First-principles data

DFT-PBE gives cubic perovskite SrNbO3 in Pm-3m, #221 (under an applied pressure of 5 GPa) a unit-cell edge length a of 4.025 Å, a density ρ of 5.819 g/cc, a ⟨d_NN⟩ of 2.179 Å and a shortest interatomic distance involving Nb of 2.013 Å. Experiment gives SrNbO3 (cubic perovskite, Pm-3m) at ambient pressure a = 4.02 Å. DFT-PBEsol gives Ga2 In1 P3 in Imm2, #44 (under an applied pressure of 1 GPa) a unit-cell edge length a of 3.923 Å, a lattice constant b of 11.79 Å, a unit-cell edge length c of 5.572 Å, a density ρ of 4.475 g/cc, a ⟨d_NN⟩ of 2.372 Å and an average P-site bond length (4 nearest neighbors) of 2.410 Å. DFT-r2SCAN predicts that C1 N4 Nb4 Ta1 in Amm2, #38 (under an applied pressure of 8 GPa) has a unit-cell edge length a of 2.853 Å, a lattice constant b of 2.946 Å, a unit-cell edge length c of 25.49 Å, a density ρ of 9.619 g/cc, a ⟨d_NN⟩ of 2.209 Å and a shortest N nearest-neighbour distance of 2.182 Å. DFT-PBE predicts that Au1 Co4 Ga1 S8 in F-43m, #216 (under an applied pressure of 8 GPa) has a unit-cell edge length a of 9.492 Å, a density ρ of 5.894 g/cc, a ⟨d_NN⟩ of 2.230 Å, a shortest Au nearest-neighbour distance of 2.357 Å, a longest Au–neighbour distance in the first coordination sphere of 2.357 Å and a volume change of -6.113 %.